Simulation summary

In1 Li1 Te2 (#164), +0.75% uniaxial deformation along [11-20] by PET-OMat-S (machine-learned potential) => volume per atom 28.1 A^3/atom
F6 Li2 Sn1 (#162) by r2SCAN => volume per atom 10.6 A^3/atom
alpha-rhombohedral B, +1.5% uniaxial deformation along [11-20] by r2SCAN => volume per atom 7.3 A^3/atom [experiment: unstrained B (R-3m): volume 7.32 Å³/atom (diffraction)]
Cu3 Ir4 Pb2 (#164) by HSE06 => volume per atom 15.3 A^3/atom